Q: What does r2SCAN with HSE06 band edges give for Nb on Sn's site in Ba6SnNb4O18 (R-3m) (remark: further charges may be stable)?
A: The no. of unpaired electrons for defect charge +1 is 0.00 and the no. of unpaired electrons for defect charge 0 is 1.

Task: estimate the HSE06 result for the (Zr_Si + C_O) complex in alpha-quartz silicon dioxide (remark: C_O–Zr_Si(-1) has rearranged away from the named sites).
Answer: Eb ((C_O–Zr_Si)′ from C_O′ + Zr_Si×, isolated defects minus complex) 0.52 eV

Task: estimate the r2SCAN with HSE06 band edges result for the F_O defect in hexagonal BaZn(CO₃)F₂ (P6₃/m) (at the chemical potential limit most favorable to the defect) (remark: further charges may be stable).
Answer: E_form at the VBM (q = +1) -1.57 eV, E_form at the VBM (q = 0) 2.97 eV and E_form at the VBM (q = -1) 6.65 eV

Q: What does r2SCAN with HSE06 band edges give for the V_B defect in rhombohedral Sr₆ScAl(BO₃)₆ (R3̄) (at the chemical potential limit most favorable to the defect)?
A: The energy of defect formation with the Fermi level at the gap centre is 1.95 eV.

Task: estimate the HSE06 result for the Al_Ti defect in monoclinic Ti₃O₃N₂ (Cm) (Wyckoff position 2a (0, 0, 0)) (remark: further charges may be stable).
Answer: (0/−) charge transition level above the VBM 0.65 eV and (0/−) charge transition level below the CBM 2.32 eV

Task: estimate the r2SCAN+rVV10 with HSE06 band edges result for the Se_As defect in orthorhombic ScAsS₃ (Pnma) (at the chemical potential limit most favorable to the defect).
Answer: E_form at the VBM (q = +1) 0.36 eV, E_form at the VBM (q = 0) 0.95 eV and E_form at the VBM (q = -1) 1.98 eV

Task: estimate the HSE06 result for the (V_P + Cd_Ga) complex in gallium(III) phosphide.
Answer: (2+/0) charge transition level above the VBM 0.29 eV, (2+/0) charge transition level below the CBM 1.94 eV, (0/−) charge transition level above the VBM 1.55 eV, (0/−) charge transition level below the CBM 0.69 eV, (−/2−) charge transition level above the VBM 1.65 eV and (−/2−) charge transition level below the CBM 0.59 eV

Task: estimate the r2SCAN result for a (101̄0) slab of hexagonal Zr₃Ti₂Ga₃ (P6₃/mcm) (top layer Zr, then Ti and, on the other side, top layer ZrGa, then Zr).
Answer: average surface energy 1.92 J/m2 and half the trace of the mean surface stress tensor (tensile positive) 1.6 N/m

Q: What does r2SCAN give for the (110) surface of CrIr3 (Pm-3m) (ending in half a plane of Ir over CrIr)?
A: The electron work function is 4.8 eV.

Task: estimate the r2SCAN with HSE06 band edges result for the N_S defect in monoclinic AgAlSeS (Cc) (remark: further charges may be stable).
Answer: (0/−) charge transition level above the VBM 0.70 eV and (0/−) charge transition level below the CBM 1.98 eV

Q: What does r2SCAN+rVV10 give for a random alloy of Ge0.733Y0.267Te (Fm-3m) (remark: The cell didn't keep the structure that is given, since its atoms moved up to 1.3 Å from their sites, so its values are those of a distorted form)?
A: The formation energy per atom is -0.4 eV per atom.

Task: estimate the r2SCAN result for the (110) surface of CaPd4Ag (F-43m) (ending in 2 Pd over CaPd2Ag).
Answer: electron work function 4.4 eV

Q: What does DD-RSH-CAM give for S on Sn's site in 2H-SnS2 (P-3m1) (remark: further charges may be stable)?
A: The luminescence band width at 300 K for capture of an electron by the defect with charge +1 is 0.36 eV.

Task: estimate the r2SCAN+rVV10 result for the V_In× defect in hexagonal In₂TeSe (P6̄m2) (Wyckoff site 2g, x = 0, y = 0, z = 0.08, indium-rich environment).
Answer: formation energy before geometry optimization 3.25 eV

Task: estimate the r2SCAN with HSE06 band edges result for the Sn_Mg defect in orthorhombic magnesium tin nitride (Pna2₁) (μi fixed by the host's decomposition phases) (remark: further charges may be stable).
Answer: energy of defect formation with the Fermi level at the gap centre -0.01 eV

Task: estimate the r2SCAN+U result for alpha-Sr₂CrO₄.
Answer: volume per atom 13 Å³ per atom
Measurements on Sr2CrO4 (Pna21) find a volume of 14.80 Å³/atom (diffraction).

Task: estimate the r2SCAN result for a (001) slab of orthorhombic ZrRhSi (Pnma) (top layer Rh, then Si).
Answer: surface energy σ 2.3 J/m2

Task: estimate the r2SCAN result for the (10-10) surface of Nd3CuSnS7 (P63) (ending in half a plane of Cu over S, from the bulk band edges) (remark: 4f levels left out).
Answer: VBM depth below vacuum 5.7 eV

Task: estimate the HSE06 result for a (010) slab of calcio-olivine (C2S) (top layer half a layer of Ca, then O, from the bulk band edges).
Answer: conduction band minimum below the vacuum level 0.4 eV

Task: estimate the r2SCAN+rVV10 with HSE06 band edges result for the N_S defect in monoclinic AgInTeS (Cc) (at the chemical potential limit most favorable to the defect).
Answer: energy of defect formation with the Fermi level at the gap centre 3.02 eV

Q: What does r2SCAN with HSE06 band edges give for the Ag_Bi defect in rhombohedral silver bismuth diselenide (remark: further charges may be stable)?
A: The (0/−) charge transition level above the VBM is 0.00 eV, the (0/−) charge transition level below the CBM is 0.72 eV, the (−/2−) charge transition level above the VBM is 0.00 eV and the (−/2−) charge transition level below the CBM is 0.72 eV.

Task: estimate the r2SCAN with HSE06 band edges result for the Fe_Li defect in tetragonal NaLi₃SiO₄ (I4₁/a) (16f site at (0.0, 0.39, 0.32)).
Answer: (2+/+) charge transition level above the VBM 2.05 eV, (2+/+) charge transition level below the CBM 4.42 eV, (+/0) charge transition level above the VBM 4.80 eV, (+/0) charge transition level below the CBM 1.68 eV, (0/−) charge transition level above the VBM 6.14 eV and (0/−) charge transition level below the CBM 0.34 eV

Q: What does HSE06 give for the (La_Hf + F_O) complex in o-hafnium dioxide (Pca2₁) (remark: the host may rearrange around F_O–La_Hf(+2); the host may rearrange around La_Hf(+1))?
A: The Eb ((F_O–La_Hf)•• from F_O• + La_Hf•, isolated defects minus complex) is 0.10 eV.

Q: What does r2SCAN+rVV10 give for a (001) slab of orthorhombic CsUZrTe₅ (Pmma) (top layer Te, then Cs)?
A: The electron work function is 4.4 eV.